First-principles data

According to GGA-PBE, TaNbAl10 (P312) (+2.25% biaxial strain in the (0001) plane, other dimensions held) has a calculated E_gap of 0.0 eV.
At the CHGNet 0.3.0+D3(BJ) (machine-learned potential) level, zinc-blende AlP (F-43m, cubic) shows an atomic volume of 20 Å^3/atom.
At the GGA-PBE level, AgBiO2 (Pmc21) (+2% biaxial strain in the (001) plane) shows an atomic volume of 17 Å^3/atom.
According to rigid-ion Morse (force field), tetragonal SnTiCa2O6 (P4/mmm, tetragonal) has an elastic constant C44 of 97.09 GPa.
According to GGA-PBE, orthorhombic ZnMgO2 (Pmn2_1, orthorhombic) (-2.4% uniaxial strain along [001], other dimensions held) (remark: without LO-TO splitting) has a top zone-centre optical mode of 616 cm-1.
At the GGA-PBEsol level, tetragonal Ni6PtMn (P4/mmm, tetragonal) shows a D_calc of 11.13 g/cm3, a mean nearest-neighbor separation of 2.486 Å, a cell length a of 3.553 Å, a c-axis length of 7.118 Å and an average distance from the Pt site to its 12 nearest neighbors of 2.540 Å.
At the GGA-PBEsol level, LiInTe2 (Imma) shows a calculated E_gap of 0.0 eV. When LiInTe2 (tetragonal, I-42d) is measured, the band gap is 1.5 eV (direct).
At the LDA level, CdI2-type MgI2 (+2% biaxial strain in the (0001) plane, other dimensions held) shows a calculated E_gap of 3.2 eV.
According to LDA, hexagonal MnS (P6_3/mmc, hexagonal) has an E_f of -0.8 eV atom⁻¹. When MnS (green, I, Fm-3m) is measured, the formation enthalpy is -48.8 kcal/mol.
At the GGA-PBE level, SiO2 (C2) (remark: doubtful) shows a hole effective mass (harmonic mean over directions) of 4.590 mₑ.
At the HSE level, tetragonal TiZrBa2O6 (P4/mmm, tetragonal) (+1% uniaxial strain along [001]) shows a calculated E_gap of 3.7 eV. Measurements on unstrained TiZrBa2O6 (alloy, Pm-3m) find a band gap of 3.3 eV (diffuse reflectance).
At the PET-MAD-S 1.6 (machine-learned potential) level, rhombohedral SnGeSi8C10 (R3m, rhombohedral) shows a bulk modulus B of 197 GPa.
At the PET-OMat-S (machine-learned potential) level, orthorhombic ZrHf2CN2 (Imm2, orthorhombic) shows a lowest optical phonon frequency at Γ (imaginary shown as negative) of 126.1 cm-1.
At the r²SCAN level, double perovskite CuSr2TeO6 (+1.6% biaxial strain in the (001) plane) shows a calculated E_gap of 0.4 eV.
At the GGA-PBEsol level, orthorhombic TaFeO4 (F222, orthorhombic) (+1.6% uniaxial strain along [100]) shows a max. atomic spin moment ms of 3.702 μ_B, an elastic strain energy of 2.588 meV/atom and a uniaxial stress σ (positive in tension) of 4.359 GPa. In experiments on unstrained TaFeO4 (P42/mnm), the ordered moment is 2.96 μB (for Fe, 77 K).
At the SCAN level, HfNiSi2 (Pmm2) (remark: doubtful: it includes the strain energy of another functional's geometry) shows an E_f of -0.4 eV atom⁻¹.